Task: estimate the AM05 result for MnFeAl2Sn2 (space group P-4m2, tetragonal).
Answer: magnetic moment 0.34 Bohr magnetons per atom

Q: What does PET-OMat-S (machine-learned potential) give for K6MnCl8 (space group Fm-3m)?
A: The shear modulus (VRH average) is 8.82 GPa, the Young's modulus E in the Hill approximation is 22.37 GPa, the elastic modulus C11 is 32.66 GPa, the elastic modulus C12 is 7.78 GPa, the elastic modulus C44 is 6.99 GPa and the ν_VRH is 0.268.

Task: estimate the HSE06@PBE result for Hf4ZrSe10 (space group P-3m1) (+1.2% biaxial strain in the (0001) plane).
Answer: calculated band gap 1.01 eV

Task: estimate the PBE+D3(BJ) result for Sn3S5Se (space group P3m1).
Answer: enthalpy of formation -0.52 eV/atom

Q: What does PET-OMat-S (machine-learned potential) give for InGaBi2 (space group P4/mmm, tetragonal) (biaxial ε_∥ = +3%, (001) plane) (remark: doubtful: it relaxed to a cell whose proportions differ from the given one's by over 8%)?
A: The strain energy is 7.422 meV atom⁻¹ and the avg. in-plane stress (+ = tension) is 1.394 GPa.

Task: estimate the optB86b-vdW result for CdSiN2 (space group P-6m2, hexagonal).
Answer: N(E) within ~0.2 eV of E_F 0.510 states/eV per atom and ⟨v_F⟩ 3.745 10⁵ m/s

Task: estimate the DFT-PBEsol result for cubic CoSe2.
Answer: calculated density 7.671 g/cm^3, average nearest-neighbor distance 2.368 Å, a 5.727 Å and mean Se-site bond distance (CN = 3) 2.368 Å
Experiment gives CoSe2 (Pa-3) a density of 7.1618 g/cm³ (300 K) and a = 5.866 Å (pyrite).

Task: estimate the PET-MAD-S 1.6 (machine-learned potential) result for Sn5GePb4 (space group Imm2).
Answer: volume 36.6 Å3/atom

Q: What does DFT (LDA) give for CeLaCo2Si2 (space group P4mm, tetragonal) (biaxial ε_∥ = +1%, (001) plane)?
A: The largest on-site spin moment is 0.439 μB.

Task: estimate the r2SCAN+rVV10 result for Sn2SSe (space group Amm2, orthorhombic) (keeping the Pb2SSe lattice).
Answer: hole eff. mass (directional harmonic avg.) 0.156 m_0

Q: What does DFT-PBE give for ZrC (space group P-6m2, hexagonal)?
A: The volume is 13.6 Å3/atom.
When ZrC (Fm-3m) is measured, the volume is 12.98 Å³/atom (298 K, diffraction).

Task: estimate the HSE06@PBE result for BiBr3 (space group P2_1/c, monoclinic).
Answer: calculated band gap 3.43 eV

Task: estimate the DFT-PBEsol result for SiP2O7 (space group P63/m) (+3% biaxial strain in the (0001) plane).
Answer: out-of-plane strain normal to (0001) -0.798 %

Q: What does PBE0@PBE give for a two-dimensional crystal of GeSb2S4 (isotropic in-plane strain of -0.5%) (remark: doubtful)?
A: The ionization potential is 5.60 eV.

Task: estimate the r2SCAN+rVV10 result for Ga4S3Te3 (space group C2/m, monoclinic) (keeping the As4S3Te3 lattice).
Answer: average nearest-neighbor distance 2.501 Å and mean first-shell distance ⟨R⟩ for the Ga site 2.602 Å

Task: estimate the PET-OMat-S+D3(BJ) (machine-learned potential) result for Al4PAs3 (space group R3m, rhombohedral).
Answer: elastic modulus C44 35.78 GPa, ν_VRH 0.272, Vickers hardness predicted by an empirical model 6.183 GPa, speed of sound (longitudinal, polycrystalline) 6.189 km/s, v_t (polycrystal) 3.463 km/s and Debye temperature from elastic constants 408.9 K

Q: What does DFT-PBE give for CaBaTi2O6 (space group P4/mmm, tetragonal)?
A: The calculated band gap is 1.78 eV.

Task: estimate the DFT-PBEsol result for rock-salt LaSb (space group Fm-3m, cubic) (remark: without LO-TO splitting).
Answer: highest Γ-point phonon frequency 126 cm⁻¹

Task: estimate the DFT-PBE result for TaSiC2 (space group P63mc).
Answer: volume 12.4 Å3/atom

Q: What does HSEsol give for a two-dimensional crystal of Hf3SnS8?
A: The calculated minimum vertical band gap is 0.839 eV.

Q: What does DFT-r2SCAN give for GaAl2PAs2 (space group P3m1, trigonal)?
A: The hole eff. mass (directional harmonic avg.) is 0.224 m_0.

Q: What does DFT (LDA) give for Ga2AlN3 (space group P3m1, trigonal) (+0.8% strain applied along the [0001] axis)?
A: The strain energy is 0.833 meV atom⁻¹ and the axial stress under uniaxial loading (tensile positive) is 3.114 GPa.

Q: What does DFT-PBE give for K2Pb2PSb (space group P3m1, trigonal) (remark: without LO-TO splitting)?
A: The highest Γ-point phonon frequency is 225 cm⁻¹.

Q: What does WC give for Cu3Au-type Mg3In?
A: The N(E) within ~0.2 eV of E_F is 0.400 states/eV per atom and the ⟨v_F⟩ is 10.48 10⁵ m/s.

Q: What does PET-OMat-S (machine-learned potential) give for CoNiCu (space group Fmm2, orthorhombic)?
A: The lowest q = 0 optical phonon frequency ν_opt (minus sign if imaginary) is -109.5 cm⁻¹.

Task: estimate the GLLB-SC result for SrTiO3 (space group R3m, rhombohedral) (biaxially strained by +2.25% in the (11-20) plane, cell otherwise fixed) (remark: doubtful: the cells may differ in a second way, such as a distortion that only some of them made, so their differences needn't come from the stated change).
Answer: calculated minimum vertical band gap 4.869 eV
Measurements on unstrained SrTiO3 (cubic perovskite, Pm-3m) find a smallest direct gap of 3.75 eV (Γ-Γ).

Q: What does DFT (LDA) give for Ag4ClI3 (space group P3m1, trigonal) (+2% strain applied along the [11-20] axis)?
A: The hole eff. mass (directional harmonic avg.) is 0.542 m_0, the strain energy is 0.739 meV atom⁻¹ and the axial stress under uniaxial loading (tensile positive) is 0.420 GPa.

Q: What does DFT-PBE give for Na6Cl5Br (space group Cmmm) (-0.5% biaxial strain in the (010) plane)?
A: The a is 5.722 Å, the length of lattice vector b is 17.27 Å, the c is 5.719 Å, the calculated density is 2.322 g/cm^3, the average nearest-neighbor distance is 2.838 Å and the shortest center-to-vertex distance in the Na coordination polyhedron is 2.794 Å.

Task: estimate the DFT-PBE result for TaNbN2 (space group P-6m2, hexagonal).
Answer: elastic modulus C33 786.9 GPa, elastic modulus C44 224.8 GPa, ν_VRH 0.216, speed of sound (longitudinal, polycrystalline) 7.429 km/s, v_t (polycrystal) 4.473 km/s and Debye temperature from elastic constants 663.3 K

Q: What does DFT (LDA) give for rock-salt PbS?
A: The B_0 is 65 GPa.
In the lab, it shows a bulk modulus of 52.9 GPa.

Task: estimate the vdW-DF2 result for Ca2HfRuO6 (space group C2/m, monoclinic) (keeping the Sr2HfRuO6 lattice).
Answer: N(E) within ~0.2 eV of E_F 0.397 states/eV per atom, spin polarisation of the electronic states near the Fermi level -99.95 % and largest on-site spin moment 1.391 μB

Q: What does DFT-PBEsol give for Ga3AlN4 (space group Amm2, orthorhombic) (+2% strain applied along the [010] axis) (remark: without LO-TO splitting)?
A: The highest Γ-point phonon frequency is 682 cm⁻¹.